{"compound": "4H-SnSe2", "space_group": "P63mc", "system": "sheet, 1 layer", "expt.": "bulk SnSe2 (1T layered hexagonal (trigonal), P-3m1): band gap 1.0 eV (optical absorption)", "method": "DFT (LDA)", "theoretical band gap [eV]": 0.65}
{"compound": "NiPt5Si3", "space_group": "Amm2, no. 38", "system": "(010) surface, 11.3 Å film", "method": "DFT-r2SCAN", "work function [eV]": 5.16}
{"compound": "ilmenite NaO3Sb", "space_group": "R-3, no. 148", "system": "(11-20) surface, 10.7 Å film", "method": "DFT-r2SCAN", "surface energy [J m⁻²]": 1.24}
{"compound": "AsBiSiZn", "space_group": "R3m, no. 160", "system": "(11-20) surface, 8.3 Å film", "method": "vdW-DF-C09", "remark": "doubtful: it includes the strain energy of another functional's geometry", "surface energy [J m⁻²]": 0.71}
{"compound": "AgHF2", "space_group": "R-3m", "system": "(11-20) surface, 9.3 Å film", "method": "DFT-r2SCAN", "remark": "doubtful: it includes the strain energy of another functional's geometry", "surface energy [J m⁻²]": 0.26}
{"compound": "TaWMo", "space_group": "Fmm2", "system": "(100) surface, 7.9 Å film", "method": "PET-MAD-S 1.6 (machine-learned potential)", "surface energy [J m⁻²]": 3.58}
{"compound": "O2Si", "system": "(0001) surface slab, about 9 Å thick, with Se for the outermost O", "method": "DFT (LDA)", "theoretical Eg (direct) [eV]": 2.291}
{"compound": "Ru2TaV", "space_group": "P4/mmm, no. 123", "system": "(110) surface, 8.3 Å film", "method": "rSCAN", "mean density of states in a window of roughly ±0.2 eV centred on EF [states/eV per atom]": 1.016}
{"compound": "As2Li2Mg3S", "space_group": "P4/mmm, no. 123", "system": "Si on the As site, 1 in 8", "method": "DFT-PBE", "mean density of states in a window of roughly ±0.4 eV centred on EF [states/eV per atom]": 0.214}
{"compound": "InAlGa2O6", "space_group": "R3", "method": "PBE+D3(BJ)", "remark": "doubtful: it includes the strain energy of another functional's geometry", "InGa3O6–InAl3O6 mixing energy (R3 endmembers as reference) [meV/atom]": 2.733}
{"compound": "SnAsSe3", "space_group": "R-3", "system": "sheet, 1 layer", "method": "HSE06@PBE", "theoretical Eg (direct) [eV]": 1.241}
{"compound": "CoPtGeSi", "space_group": "Pmc21", "system": "(010) surface, 12.1 Å film", "method": "MACE-MPA-0 (machine-learned potential)", "surface energy [J m⁻²]": 1.61}